{"compound": "Al3 I6 La4", "space_group": "P-31m", "system": "wavelength: 555, thickness: 200", "method": "r2SCAN, from the optical spectrum", "ω_p,intra [eV]": 1.58}
{"compound": "B2 CoGa (221)", "space_group": "Pm-3m", "method": "r²SCAN", "surface energy per unit area [J m-2]": 1.84}
{"compound": "Na5Ca2N", "space_group": "P-3m1", "method": "r2SCAN+rVV10", "theoretical density [g/cm^3]": 1.39, "signed distance to the hull of all other phases (positive above) [meV atom⁻¹]": 8, "cohesive energy per atom [eV per atom]": 2.20, "total density of states (TDOS) at E_F [per eV per atom]": 0.39}
{"compound": "Hf1 Ni3 Zr5", "space_group": "Fmmm", "method": "r²SCAN", "magnetization M [μ_B/atom]": 0.00}
{"compound": "In1 Sb1 Se3", "space_group": "C2/m", "method": "r2SCAN+rVV10", "calculated VBM–CBM gap [eV]": 0.89, "expt.": "In1 Sb1 Se3 (Pnma): band gap 0.92 eV (optical measurement)"}
{"compound": "Cu2 O3 Sr1", "space_group": "Cmmm", "method": "HSE06, on the structure from r2SCAN+U+rVV10", "electronic dielectric constant": 4.63}
{"compound": "In5 Ni1 Pd4", "space_group": "P4/mmm", "method": "r²SCAN", "hyperbolic window width ΔE [eV]": 0.00, "chroma C*": 1, "CIELAB lightness": 73, "a* (redness/greenness)": 0.00, "b* component in CIE L*a*b* color space": 1, "lowest plasma energy ħω_p over all polarisations [eV]": 7.10}
{"compound": "zinc antimonite (ZnSb2O4)", "space_group": "P42/mbc", "method": "r2SCAN with independent particles and HSE06's gap", "Abbe's number": 19.1, "polarization anisotropy of the absorption onset [eV]": 0.10, "high-frequency dielectric constant ε_∞ in the independent-particle approximation": 4.32, "theoretical maximum solar cell efficiency for a film 500 nm thick [%]": 0.2, "absorption coefficient at 589 nm [per μm]": 0.00}
{"compound": "chalcopyrite zinc tin diarsenide", "method": "HSE06", "atomic volume [Å3/atom]": 25.5, "expt.": "volume 25.04 Å³/atom (diffraction)"}
{"compound": "NiO", "space_group": "Fm-3m", "system": "temperature: 300", "method": "r2SCAN+U", "4-phonon to total scattering rate ratio τ_4ph⁻¹/τ_tot⁻¹ for heat-carrying modes (phonon BTE, r2SCAN+U, 300 K) [%]": 9.0, "phonon mean free path at 50% cumulative lattice thermal conductivity at 300 K (BTE, r2SCAN+U) [nm]": 161.1}
{"compound": "Mo3 Sb4 Te10 Zr3", "space_group": "R3m", "method": "r2SCAN+rVV10", "atomic volume [Å3/atom]": 24.4}
{"compound": "As1 Ga1 V6", "space_group": "F4132", "method": "r2SCAN+rVV10", "E_form [eV per atom]": -0.39}